First-principles data

Q: What does LDA give for Ti in Fm-3m?
A: The density of states within about 0.2 eV of the Fermi level is 1.651 states/eV per atom, the mean Fermi velocity is 3.638 10⁵ m/s, the Drude plasma energy (mean over directions) is 6.110 eV and the resistivity times mean free path, ρλ (mean over directions) is 5.147 10⁻¹⁶ Ω m².
As measured, Ti (P63/mmc) has a plasma energy of 2.52 eV (Drude fit by eye to infrared optical constants).

Q: What does PBE give for cubic AgCuAl₂ in Fm-3m, No. 225 (in the RhCuAl₂ lattice)?
A: The density of states within about 0.2 eV of the Fermi level is 0.325 states/eV per atom and the mean Fermi velocity is 8.101 10⁵ m/s.

Task: estimate the PBEsol result for WTaC in R3m.
Answer: density of states within about 0.2 eV of the Fermi level 0.510 states/eV per atom, mean Fermi velocity 5.174 10⁵ m/s, shear modulus (Hill average) 97.43 GPa, Young's modulus (Hill average) 263.1 GPa, elastic constant C11 494.3 GPa and elastic constant C12 156.2 GPa

Task: estimate the LDA result for ScPd2Ga in Fm-3m.
Answer: density of states within about 0.2 eV of the Fermi level 0.475 states/eV per atom and mean Fermi velocity 6.260 10⁵ m/s

Task: estimate the vdW-DF-cx result for L12 TiPd₃ (under uniaxial strain of -1.6% in the [001] direction) (remark: doubtful).
Answer: density of states within about 0.2 eV of the Fermi level 0.344 states/eV per atom

Q: What does r2SCAN give for beta′-MgAg (under 5 GPa pressure)?
A: The density of states within about 0.2 eV of the Fermi level is 0.255 states/eV per atom and the mean Fermi velocity is 13.38 10⁵ m/s.

Q: What does PBE give for fcc La in Fm-3m, No. 225?
A: The density of states within about 0.2 eV of the Fermi level is 1.935 states/eV per atom, the mean Fermi velocity is 3.920 10⁵ m/s, the Drude plasma energy (mean over directions) is 5.292 eV and the resistivity times mean free path, ρλ (mean over directions) is 7.947 10⁻¹⁶ Ω m².

Q: What does PW91 give for C15 LaPt₂ in Fd-3m, No. 227?
A: The density of states within about 0.2 eV of the Fermi level is 0.373 states/eV per atom.

Q: What does LDA give for Ag in Fm-3m?
A: The density of states within about 0.2 eV of the Fermi level is 0.263 states/eV per atom, the mean Fermi velocity is 14.19 10⁵ m/s, the Drude plasma energy (mean over directions) is 9.213 eV, the resistivity times mean free path, ρλ (mean over directions) is 8.325 10⁻¹⁶ Ω m², the shear modulus (Hill average) is 39.64 GPa and the Young's modulus (Hill average) is 108.5 GPa.
When Ag (Fm-3m) is measured, the plasma energy is 9.2 eV (Drude fit with constant interband permittivity), the shear modulus is 29 GPa (polycrystal, cast block, average over directions, torsion) and the Young's modulus is 82.7 GPa (isotropic).

Q: What does PBEsol+SOC give for HfZrSiN3 in I4mm?
A: The density of states within about 0.2 eV of the Fermi level is 0.134 states/eV per atom.

Q: What does LDA give for bcc K?
A: The density of states within about 0.2 eV of the Fermi level is 0.717 states/eV per atom and the mean Fermi velocity is 8.147 10⁵ m/s.

Q: What does optB88-vdW give for rhombohedral MoTaC₂ in R3m, No. 160?
A: The density of states within about 0.2 eV of the Fermi level is 0.642 states/eV per atom and the mean Fermi velocity is 3.631 10⁵ m/s.

Q: What does PBEsol give for Al (under uniaxial strain of +1% in the [001] direction)?
A: The density of states within about 0.2 eV of the Fermi level is 0.408 states/eV per atom, the mean Fermi velocity is 14.33 10⁵ m/s, the Drude plasma energy (mean over directions) is 12.41 eV, the Drude plasma energy (in the basal plane) is 12.34 eV, the Drude plasma energy (along c) is 12.53 eV and the resistivity times mean free path, ρλ (mean over directions) is 5.059 10⁻¹⁶ Ω m².
In experiments on unstrained Al (Fm-3m), the plasma energy is 14.98 eV, the plasma energy is 14.76 eV (Drude parameter), the plasma energy is 12.5 eV (298 K, intraband Drude strength, optical) and the product of resistivity and mean free path is 7.6 10⁻¹⁶ Ω m² (single crystal, by Fuchs' model, residual resistivity against thickness).

Task: estimate the PBEsol result for NiAs-type NiSb.
Answer: density of states within about 0.2 eV of the Fermi level 0.509 states/eV per atom, mean Fermi velocity 6.076 10⁵ m/s, Drude plasma energy (mean over directions) 6.330 eV, Drude plasma energy (in the basal plane) 6.501 eV, Drude plasma energy (along c) 5.973 eV and resistivity times mean free path, ρλ (mean over directions) 9.807 10⁻¹⁶ Ω m²

Q: What does LDA give for L12 ZrAl₃ in Pm-3m, No. 221?
A: The density of states within about 0.2 eV of the Fermi level is 0.436 states/eV per atom and the mean Fermi velocity is 7.556 10⁵ m/s.

Q: What does r2SCAN give for fluorite-type AuGa₂?
A: The density of states within about 0.2 eV of the Fermi level is 0.292 states/eV per atom, the mean Fermi velocity is 11.58 10⁵ m/s, the Drude plasma energy (mean over directions) is 7.709 eV and the resistivity times mean free path, ρλ (mean over directions) is 10.56 10⁻¹⁶ Ω m².